Formula	Space group	System	experiment	Method	Remark	Result
hcp Mg	-	under uniaxial strain of -1.2% in the [11-20] direction	unstrained Mg (P63/mmc): volume = 23.79 Å³/atom (diffraction)	CHGNet 0.3.0 (machine-learned potential)	-	volume 22.8 Å³/atom
CrRh2	C2/m	-	-	MACE-MPA-0 (machine-learned potential)	-	formation energy -0.05 eV/atom
stibnite Sb2S3	Pnma	under uniaxial strain of +1% in the [001] direction	unstrained Sb2S3 (Pnma): smallest direct gap = 1.72 eV (single crystal, direct, optical absorption)	PBEsol0	-	theoretical smallest direct gap 2.719 eV
B3N2P	I-4m2	+0.75% (110) biaxial strain	-	DFT (PBEsol)	-	lowest optical phonon at the zone centre (negative if imaginary) 348.2 cm⁻¹
ordered Ti0.75Zr0.25	Cmmm	-	-	PBEsol+DMFT	-	largest lasting moment of a d shell in the paramagnet 0.290 μB; largest instantaneous moment of a d shell 1.701 μB; mass enhancement of the quasiparticles 1.233
AuCd2InS4	I-42m	-	-	SevenNet-0 (machine-learned potential)	-	formation energy -0.46 eV/atom
K3P	P6/mmm	-	-	DFT (PBEsol)	-	volume 45.7 Å³/atom
Ba2SrCaCu	P4/mmm	-	-	hybrid DFT (HSE06)	doubtful: it includes the strain energy of another functional's geometry	formation energy 0.01 eV/atom
half-Heusler TiIrSb	-	under uniaxial strain of -2.4% in the [110] direction	-	AM05	-	energy relative to the unstrained cell 6.359 meV/atom; uniaxial stress, positive in tension -4.361 GPa
ordered SnSe0.75Te0.25	R-3m	keeping the Pb4Se3Te lattice	-	PET-MAD-S 1.6 (machine-learned potential)	without LO-TO splitting	highest zone-center phonon frequency 148 cm-1
Al3AsSb2	Imm2	pressurized to 3 GPa	-	PET-OMat-S (machine-learned potential)	-	mean lattice thermal conductivity at 300 K 31.95 W/(m K); mean lattice thermal conductivity at 300 K with a single isotope of each element 32.46 W/(m K)
LaYCo	Immm	pressurized to 6 GPa	-	DFT (r2SCAN)	without LO-TO splitting	highest zone-center phonon frequency 202 cm-1
BeZnGeSiAs4	I-4	-	-	WC	-	hole mass (harmonic mean over directions) 0.157 m_e
MgScV2N	P4/mmm	-	-	PET-MAD-S 1.6 (machine-learned potential)	-	shear modulus (Hill average) 66.47 GPa; Young's modulus (Hill average) 173.2 GPa; elastic constant C11 246.5 GPa; elastic constant C12 149.8 GPa; elastic constant C13 51.38 GPa; elastic constant C33 321.1 GPa
Ba4SbP	P4/mmm	-	-	DFT (LDA)	-	formation energy -0.90 eV/atom
Sc4Ir2Cu	R-3m	-	-	DFT (LDA)	-	formation energy -0.73 eV/atom
Sn5S4Se	R-3m	-	-	r2SCAN+rVV10	-	formation energy -0.48 eV/atom
SbO2At	Cmcm	-	-	rVV10	-	volume 21.7 Å³/atom
MgCN2	R-3m	-	-	DFT (LDA)	-	theoretical band gap 3.54 eV
LuAgSSe	R-3m	-1.5% (11-20) biaxial strain	-	DFT (PBEsol)	-	static dielectric constant 21.0
Ga6N5P	P31m	-	-	hybrid DFT (HSE06)	-	mean electron effective mass 0.19 m_e
RbLi2P	R-3m	-	-	WC	-	elastic constant C13 -0.05 GPa; elastic constant C33 41.37 GPa; elastic constant C44 5.65 GPa; Poisson's ratio (Hill average) 0.223
LaLu3Co4Si4	I4mm	-	-	rev-vdW-DF2	doubtful: it includes the strain energy of another functional's geometry	formation energy -0.71 eV/atom
Sc4Se3SCl4	Fmm2	+2% biaxial strain in (001), no Poisson relaxation	-	HSE06+D3(BJ)	-	theoretical band gap 2.48 eV